{"compound": "SnHfSiGeO7", "space_group": "P1", "method": "r²SCAN", "volume [Å³ per atom]": 13.1}
{"compound": "tetragonal HgLi2Se2", "space_group": "I4/mmm", "method": "LDA", "remark": "doubtful: it includes the strain energy of another functional's geometry", "formation energy [eV per atom]": -0.71}
{"compound": "monoclinic LaN2", "space_group": "C2/c", "method": "SevenNet-0 (machine-learned potential)", "lowest optical phonon at the zone centre (negative if imaginary) [cm⁻¹]": 59.84}
{"compound": "SrCa2Au3", "space_group": "P4/mmm", "method": "r²SCAN", "volume [Å³ per atom]": 24.7}
{"compound": "tetragonal Li3H2At", "space_group": "I4/mmm", "method": "AM05", "computed band gap [eV]": 2.79}
{"compound": "LaYCu2O6", "space_group": "R32", "method": "LDA", "computed band gap [eV]": 0.00}
{"compound": "rhombohedral SnMgPb3Te5", "space_group": "R3m", "method": "r²SCAN", "hole mass (harmonic mean over directions) [m_e]": 0.131, "shear modulus (Hill average) [GPa]": 24.31, "Young's modulus (Hill average) [GPa]": 61.58, "elastic constant C11 [GPa]": 72.35, "elastic constant C12 [GPa]": 26.41}
{"compound": "VNi", "space_group": "P21/m", "system": "-0.8% uniaxial strain along [010]", "method": "SevenNet-l3i5 (machine-learned potential)", "remark": "without LO-TO splitting", "highest zone-center phonon [cm⁻¹]": 281}
{"compound": "monoclinic VRbBr6", "space_group": "C2/m", "system": "on the lattice of CsVBr6", "method": "PET-OMat-S (machine-learned potential)", "remark": "without LO-TO splitting", "highest zone-center phonon [cm⁻¹]": 231}
{"compound": "orthorhombic Al3Fe3PtRu2Ti3", "space_group": "Imm2", "method": "r²SCAN", "longitudinal speed of sound in a polycrystal [km/s]": 6.666, "transverse speed of sound in a polycrystal [km/s]": 3.748, "elastic Debye temperature [K]": 526.0}
{"compound": "ZrPdIn", "space_group": "P63/mmc", "method": "HSE06", "computed band gap [eV]": 0.00}
{"compound": "rhombohedral ReCaF6", "space_group": "R-3", "method": "SevenNet-0+D3(BJ) (machine-learned potential)", "bulk modulus [GPa]": 10}
{"compound": "cubic CuPdIrTi", "space_group": "F-43m", "method": "r²SCAN", "volume [Å³ per atom]": 14.0}
{"compound": "trigonal Zn5Be3S8", "space_group": "P3m1", "method": "PET-OMat-S (machine-learned potential)", "lowest optical phonon at the zone centre (negative if imaginary) [cm⁻¹]": 38.40, "mean lattice thermal conductivity at 300 K [W/(m K)]": 14.54, "lattice thermal conductivity across the c axis at 300 K [W/(m K)]": 16.14, "lattice thermal conductivity along the c axis at 300 K [W/(m K)]": 11.32, "mean lattice thermal conductivity at 300 K with a single isotope of each element [W/(m K)]": 15.28}
{"compound": "trigonal Al3AgLi2Te6", "space_group": "P31m", "method": "GGA-PBEsol", "bulk modulus [GPa]": 44}
{"compound": "cubic CrNb3C4", "space_group": "Pm-3m", "system": "-2% biaxial strain in the (001) plane", "method": "LAK", "magnetic moment [μB per atom]": 0.29}
{"compound": "SrO", "space_group": "F-43m", "system": "on the lattice of BaO", "method": "HSE06", "computed band gap [eV]": 3.35, "experiment": "unstrained SrO (Fm-3m): band gap 5.7 eV"}
{"compound": "cubic GaIrGe", "space_group": "F-43m", "system": "on the lattice of CoGaGe", "method": "HSE06", "computed band gap [eV]": 0.00}
{"compound": "B2 PdAl", "space_group": "Pm-3m", "system": "+3.38% shear strain between [110] and [001]", "method": "HSEsol", "density of states within about 0.2 eV of the Fermi level [states/eV per atom]": 0.253, "mean Fermi velocity [10⁵ m/s]": 12.71, "energy relative to the unstrained cell [meV/atom]": 3.957, "shear stress [GPa]": 2.636}
{"compound": "hexagonal LiScO2", "space_group": "P6_3/mmc", "method": "MACE-MPA-0 (machine-learned potential)", "volume [Å³ per atom]": 12.8}
{"compound": "BeCd2S2Se", "space_group": "I-4m2", "method": "r²SCAN", "bulk modulus [GPa]": 67}
{"compound": "stannite SnHgCu2S4", "method": "optPBE-vdW", "remark": "without LO-TO splitting", "highest zone-center phonon [cm⁻¹]": 315}
{"compound": "zircon-type LuVO4", "space_group": "I41/amd", "method": "GGA-PBEsol", "computed smallest direct gap [eV]": 2.915, "experiment": "band gap 3.76 eV (optical absorption)"}
{"compound": "tetragonal BaSr4Te5", "space_group": "I4/mmm", "method": "GGA-PBEsol", "static dielectric constant": 12.1}